Simulation summary

- Sn2Ir2Mg in P4/nmm: PBEsol energy relative to the P-3m1 structure 198.5 meV/atom
- WCoY2O6 in R-3, spins ferromagnetic: LDA net magnetic moment 0.27 μB per atom
- MnCrVGe in F-43m: r2SCAN (remark: doubtful) density of states within about 0.2 eV of the Fermi level 0.521 states/eV per atom, mean Fermi velocity 2.568 10⁵ m/s, spin polarisation near the Fermi level -99.71 %, shear modulus (Hill average) 93.79 GPa, Young's modulus (Hill average) 241.6 GPa, elastic constant C11 265.6 GPa
- CaWO4 in I41/a: PBEsol volume 12.8 Å³ per atom [experiment: volume = 13.04 Å³/atom (298 K, diffraction)]
- 1T-titanium diselenide, at 0.5 GPa: r2SCAN+D3(BJ) lattice constant a 3.528 Å, lattice constant c 5.971 Å, density 5.311 g/cm³, mean distance to the nearest neighbour 2.542 Å, mean distance from the Ti site to its 6 nearest neighbours 2.542 Å [experiment: TiSe2 (CdI2 type, P-3m1) at ambient pressure: a = 3.54 Å; TiSe2 (hexagonal, P-3m1) at ambient pressure: density = 5.26 g/cm³]
- Ca4HgPb2 in R-3m: N12 volume 31.7 Å³ per atom
- Zn3Hg2MgTe6 in Cm: HSE06@PBE computed smallest direct gap 1.234 eV
- lutetium arsenate in I41/amd: HSE06 density 6.805 g/cm³, mean distance to the nearest neighbour 1.786 Å, lattice constant a 6.999 Å, lattice constant c 6.254 Å, mean distance from the As site to its 4 nearest neighbours 1.689 Å [experiment: a = 6.949, c = 6.23 Å (diffraction)]
- VNaCs2ClF5 in I4mm, spins ferromagnetic: HSEsol net magnetic moment 0.20 μB per atom
- NaCl-type barium sulfide, +1.6% biaxial strain in the (111) plane: GW (G0W0 from HSE06) computed smallest direct gap 4.017 eV [experiment: unstrained BaS (NaCl structure, Fm-3m): smallest direct gap = 3.94 eV (2 K, at X)]
- In2S3 in R-3c, +0.5% uniaxial strain along [11-20]: HSE06 mean transverse strain -0.178 %
- Sn2CoAuNi8 in P3m1: TM (remark: doubtful: it includes the strain energy of another functional's geometry) formation energy -0.07 eV per atom